Q: What does r2SCAN meta-GGA give for Si₃Ge₃N₈ (Cc)?
A: The average distance from Si to its 4 nearest neighbors is 1.738 Å and the average distance from Ge to its 4 nearest neighbors is 1.836 Å.

Task: estimate the r2SCAN meta-GGA result for defect chalcopyrite ZnGa₂S₄.
Answer: volume 21 Å³/atom

Task: estimate the HSE06 hybrid DFT result for Ca₂NiPtGa (Imm2).
Answer: volume 20 Å³/atom

Task: estimate the WC result for BaCO3 (R3m) (+1% biaxial strain in the (0001) plane).
Answer: volume 15 Å³/atom
In experiments on unstrained BaCO3 (Pnma), the volume is 15.19 Å³/atom (diffraction).

Q: What does DFT (PBEsol) give for cinnabar-type CdTe ((10-10) plane strained biaxially by +2.4%) (remark: without LO-TO splitting)?
A: The highest phonon wavenumber at q = 0 (without LO–TO splitting) is 157 1/cm.
Experiment gives unstrained CdTe (F-43m) a highest zone-centre phonon of 141 cm⁻¹ (Raman scattering).

Q: What does r2SCAN meta-GGA give for Na₃GaI₄ (I4/mmm)?
A: The average high-frequency dielectric constant is 4.267, the long-wavelength index of refraction (isotropic average) is 2.066 and the n_e − n_o is -0.143.

Q: What does DFT (PBEsol) give for Ag₄Si (Cmmm) (in the unit cell of Pd₄Si)?
A: The D(E) averaged from about 0.2 eV below to about 0.2 eV above E_F is 0.302 states/eV per atom, the direction-averaged Drude plasma frequency is 7.892 eV and the product of resistivity and electron mean free path, averaged over directions is 8.839 10⁻¹⁶ Ω m².

Task: estimate the rVV10 result for AgNCO (P21/m) (-4.5% uniaxial strain along [100], other dimensions held) (remark: without LO-TO splitting).
Answer: highest phonon wavenumber at q = 0 (without LO–TO splitting) 2167 1/cm
In the lab, unstrained AgNCO (P21/m) shows a highest zone-centre phonon of 2152 cm⁻¹ (powder, FT-IR absorption).

Task: estimate the PET-OMAD-S (machine-learned potential) result for K3AuSeS (R3c).
Answer: aggregate shear-wave velocity V_S 1.525 km s⁻¹ and Debye temperature derived from elastic moduli 159.2 K

Q: What does SOGGA give for RuRhP (F-43m)?
A: The incompressibility is 272 GPa.

Task: estimate the r2SCAN meta-GGA result for Pd₅SbGe (P4/mmm).
Answer: formation energy per atom -0.5 eV/atom

Q: What does rev-vdW-DF2 give for Au₄Ge₄BiSb₃ (P3m1) (remark: doubtful: it includes the strain energy of another functional's geometry)?
A: The formation energy per atom is 0.1 eV/atom.

Q: What does vdW-DF-cx give for K₂Li₂SeTe (P4mm)?
A: The computed band-gap energy is 2.4 eV.

Task: estimate the HSE06 hybrid DFT result for Sc₃IrRh₂Ga₃ (P-62m) (remark: doubtful).
Answer: D(E) averaged from about 0.2 eV below to about 0.2 eV above E_F 0.434 states/eV per atom

Q: What does MACE-MPA-0 (machine-learned potential) give for Sn₂HfO₄ (P4₂/mbc)?
A: The volume is 18 Å³/atom.

Q: What does GW (G0W0 from r²SCAN) give for NaIrS₂ (R3m)?
A: The computed band-gap energy is 1.8 eV.

Task: estimate the r²SCAN0 result for Na₂SiSeO₆ (R3) (+2.25% (11-20) biaxial strain, out-of-plane dimension fixed).
Answer: computed band-gap energy 6.3 eV

Q: What does HSE06 hybrid DFT give for Sr2AlNbO6 (Fm-3m) (+4.5% uniaxial strain along [111], other dimensions held)?
A: The computed minimum direct energy gap is 4.309 eV.

Task: estimate the MACE-MPA-0 (machine-learned potential) result for Ti2PdAl3 (R-3m) (on the lattice of Zr2PdAl3) (remark: without LO-TO splitting).
Answer: highest phonon wavenumber at q = 0 (without LO–TO splitting) 330 1/cm

Task: estimate the r2SCAN meta-GGA result for Heusler HfCu2Al (Fm-3m).
Answer: lowest optical phonon frequency at Γ (imaginary shown as negative) 141.5 1/cm, electron-phonon mass enhancement parameter λ 0.329 and conduction-electron mean free path at 300 K 9.280 nm

Q: What does HSE06 hybrid DFT give for fluorite-type PtSn₂ ((111) plane strained biaxially by +2%)?
A: The volume is 23 Å³/atom.
Measurements on unstrained PtSn2 (Fm-3m) find a volume of 22.25 Å³/atom (diffraction).

Q: What does r²SCAN+D3(BJ) give for Ba2LaTaSe6 (R-3)?
A: The electron band mass is 0.42 m_0.

Q: What does r2SCAN meta-GGA give for InVO₄ (Cmcm) (sheared by +0.75% between the [010] and [001] axes) (remark: without LO-TO splitting)?
A: The highest phonon wavenumber at q = 0 (without LO–TO splitting) is 943 1/cm.
Experiment gives unstrained InVO4 (Cmcm) a highest zone-centre phonon of 918 cm⁻¹ (Raman).

Task: estimate the r²SCAN+D3(BJ) result for Mg₂Al₂S₃Te₂ (P-3m1).
Answer: volume 24 Å³/atom

Q: What does TM give for Li₂MgCl₄ (Cmmm)?
A: The computed band-gap energy is 6.2 eV.

Q: What does vdW-DF-C09 give for SrCd₃O₄ (Pm-3m)?
A: The formation energy per atom is -1.7 eV/atom.

Q: What does TM give for Sc₃Ni₂Zn (P4/mmm)?
A: The computed band-gap energy is 0.0 eV.

Task: estimate the HSEsol result for Cu₃Ag (I4/mmm).
Answer: volume 13 Å³/atom

Q: What does LDA+U give for Ba₂AgO₂F (R-3m) (remark: doubtful)?
A: The electron band mass is 0.94 m_0.

Task: estimate the r2SCAN meta-GGA result for TiZr₄Zn₃ (P4/mmm) (remark: doubtful: it relaxed to a cell whose proportions differ from the given one's by over 8%).
Answer: volume 19 Å³/atom

Q: What does DFT (PBEsol) give for Ti₂Rh₄SiGe (Cmmm)?
A: The lowest optical phonon frequency at Γ (imaginary shown as negative) is 18.51 1/cm.

Q: What does MACE-MPA-0 (machine-learned potential) give for Cs2Ag2HfSeS3 (P1)?
A: The aggregate shear-wave velocity V_S is 1.621 km s⁻¹ and the Debye temperature derived from elastic moduli is 170.4 K.